| Compound | Space group | System | Theory | Remark | Result | expt. |
|---|---|---|---|---|---|---|
| B₃N₂P | Imm2 | - | mBJ | doubtful | orientationally averaged effective hole mass (harmonic average) 0.425 mₑ | - |
| HfO2 | P42/nmc | - | PBEsol+SOC | - | calculated minimum direct band gap 4.656 eV | HfO2 (phase not stated): smallest direct gap = 5.9 eV |
| L10 CoPt | P4/mmm | ferromagnetic order | DFT (PBE) | - | net magnetization 1.2 μB/atom | CoPt (P4/mmm): net moment = 1.2 μB/atom |
| Pb₂HfTiO₆ | P4/mmm | - | DFT (PBEsol) | doubtful | me* 0.73 mₑ | - |
| Al₅InSb₆ | P31m | (0001) plane strained biaxially by -1% | HSE06@PBE | - | calculated band gap Eg 1.5 eV | - |
| Cr₄HfVC₄ | C2/m | - | DFT (PBE) | - | enthalpy of formation -0.2 eV per atom | - |
| Ga2AlN3 | P3m1 | - | MACE-MPA-0+D3(BJ) (machine-learned potential) | without LO-TO splitting | ω_max(Γ) 758 1/cm | - |
| YScInN3 | P3m1 | - | DFT (PBE) | - | orientationally averaged effective hole mass (harmonic average) 0.603 mₑ | - |
| sodium peroxide | P4₂/mmc | - | DFT-LDA | doubtful: the k-mesh, or the interpolation on it, may be too coarse | softest optical mode frequency at q = 0 (negative if unstable) 128.0 1/cm | - |
| PtNiGeSi | P2₁ | (100) biaxial strain, ε∥ = +3%, ε⊥ = 0 | DFT (PBE) | doubtful: it includes the strain energy of another functional's geometry | total energy per atom referenced to zero strain -8.882 meV atom⁻¹ | - |
| AgScF4 | R-3m | on the lattice of NaScF4 | DFT (PBE) | - | me* 0.61 mₑ | - |
| calcium iodide | P4₂/mnm | - | HSE06@PBE | - | calculated band gap Eg 4.6 eV | CaI2 (P-3m1): band gap = 6.0 eV |
| Ge₃Hf₃N₈ | R3 | - | DFT (PBEsol) | - | density 7.706 g/cc; nearest-neighbor distance averaged over all atoms 1.902 Å; a-axis lattice constant 10.01 Å; length of lattice vector c 6.442 Å; mean distance d_avg of the 4 nearest atoms from the Hf site 2.029 Å | - |
| La₂FeScO₆ | P4/mmm | at a pressure of 5 GPa | AM05 | - | net magnetization 0.2 μB/atom | - |
| L10 NiFe | P4/mmm | (001) biaxial strain, ε∥ = +1.5%, ε⊥ = 0 | DFT (PBEsol) | - | density of states within about 0.2 eV of the Fermi energy 0.647 states/eV per atom; mean Fermi speed 4.572 10⁵ m/s; spin polarization near the Fermi level -43.89 %; highest spin magnetic moment among all atomic sites 2.619 μB; total energy per atom referenced to zero strain 5.836 meV atom⁻¹; mean in-plane normal stress in the tension-positive convention 6.530 GPa | unstrained Fe0.5Ni0.5 (alloy, Fm-3m): ordered moment = 2.6 μB (for Fe, neutron diffraction and magnetometry) |
| MgGeO₂ | Cmc2₁ | +1.5% uniaxial deformation along [010] | rev-vdW-DF2 | - | cell volume per atom 12 A^3/atom | - |